Simulation summary

formula, space group, method, result, measured
Ga2Se3, #122, HSE06, enthalpy of formation -0.68 eV atom⁻¹, "Ga2Se3 (phase not stated): formation enthalpy = -406 kJ/mol (298 K, emf cell)"
Bi2O2(TeO3), C2/c, r²SCAN+rVV10, frequency of the softest optical mode at the Brillouin-zone center 17 cm⁻¹; maximum phonon frequency ω_max at Γ (with NAC) 767 cm⁻¹, -
NbBO4, I41/a, r2SCAN, atomic volume 8.2 Å^3/atom, NbBO4 (I41/amd): volume = 8.81 Å³/atom (diffraction)
HgMo2Te4, #166, r²SCAN+rVV10, shear modulus 22 GPa; modulus of elasticity 54 GPa, -